Simulation summary

1. ZrAl3-type Pd3In, -1.5% biaxial strain in (110), no Poisson relaxation: r²SCAN density of states within about 0.2 eV of the Fermi energy 0.351 states/eV per atom, energy difference ΔE with respect to the unstrained lattice 8.628 meV/atom, average in-plane normal stress (+ tensile, − compressive) -5.934 GPa
2. AgAlSe2 (P-4m2), under biaxial strain of +1.5% in the (001) plane: HSE V/N 25 Å3/atom [expt.: unstrained AgAlSe2 (I-42d): volume = 23.83 Å³/atom (diffraction)]